Simulation summary

Cu5AgRu2 (P3m1, No. 156) by MS-B86bl → mean atomic volume 12.9 Å3/atom
InSc5Te4 (I4/m, No. 87), P = 0.5 GPa by PET-OMat-S (machine-learned potential) → mean atomic volume 25.5 Å3/atom
AlNb4 (Fmmm, No. 69), +1.5% axial strain in the [001] direction by r²SCAN → mean atomic volume 17.6 Å3/atom
Au4Ti (Pnma, No. 62), ε_biax = +0.75% in the (001) plane by r²SCAN → mean atomic volume 17.1 Å3/atom
W2Ta12TiZr (Fm-3, No. 202), +1% axial strain in the [110] direction by CHGNet 0.3.0 (machine-learned potential) → mean atomic volume 18.5 Å3/atom
CaAsF (Cmcm) by vdW-DF3-opt2 → mean atomic volume 18.1 Å3/atom
SnZrSe2Te2 (P-3m1, No. 164), ε_biax = -3% in the (0001) plane by rev-vdW-DF2 → mean atomic volume 27.8 Å3/atom
BaAs2Nb2O9 (I4/mmm, No. 139) by r²SCAN+D3(BJ) → mean atomic volume 12.5 Å3/atom
Al3InP2SbAs (Cm, No. 8), ε_biax = +2% in the (100) plane by GGA-PBEsol → mean atomic volume 24.9 Å3/atom
SbPOCl8 (Pnma) by HSE06+D3(BJ) → mean atomic volume 25.9 Å3/atom; vs lab value: volume 26.86 Å³/atom (diffraction)
VNb2N3 (Cm, No. 8), +1.2% axial strain in the [100] direction by GGA-PBEsol → mean atomic volume 9.8 Å3/atom
RuMg2H6 (Fm-3m, No. 225), -2% axial strain in the [111] direction by MACE-MPA-0 (machine-learned potential) → mean atomic volume 8.1 Å3/atom
RuP (Pnma, No. 62), P = 4 GPa by GGA-PBEsol → mean atomic volume 12.9 Å3/atom
Hg4STe3 (P-43m) by GGA-PBEsol → mean atomic volume 32.3 Å3/atom
Ru2N (I41/amd, No. 141) by PBEsol+SOC → mean atomic volume 11.1 Å3/atom
Rh (R-3m, No. 166) by GFN1-xTB (tight binding) → mean atomic volume 14.3 Å3/atom; vs lab value: Rh (Fm-3m): volume 13.75 Å³/atom (diffraction)
In5NiYb (P4/mmm, No. 123) by r²SCAN → mean atomic volume 22.1 Å3/atom
C10H4N2S2 (P-1, No. 2), ε_biax = -1% in the (010) plane by r²SCAN+D3(BJ) → mean atomic volume 12.2 Å3/atom; vs lab value: unstrained C10H4N2S2 (P-1): volume 12.78 Å³/atom (173 K, diffraction)
Sr2TeSe2 (I4/mmm, No. 139) by AM05 → mean atomic volume 30.3 Å3/atom
Ni3Cr2 (I4/mmm, No. 139) by SevenNet-l3i5 (machine-learned potential) → mean atomic volume 10.9 Å3/atom
SnGeO2 (P4/nmm, No. 129) by rev-vdW-DF2 → mean atomic volume 16.1 Å3/atom
Ta4Co3 (P6/mmm) by WC → mean atomic volume 14.2 Å3/atom
TaAu2 (P6/mmm) by MACE-MPA-0 (machine-learned potential) → mean atomic volume 17.3 Å3/atom
NiCu4Al2 (I4mm) by BEEF-vdW → mean atomic volume 13.0 Å3/atom